DFT results

Task: estimate the r2SCAN+D3(BJ) result for body-centered cubic sulfur hexafluoride (at 2 gigapascals) (remark: doubtful: two programs disagree under rev-vdW-DF2).
Answer: cell volume per atom 12.0 A^3/atom
In the lab, SF6 (C2/m) at ambient pressure shows a volume of 12.64 Å³/atom (diffraction).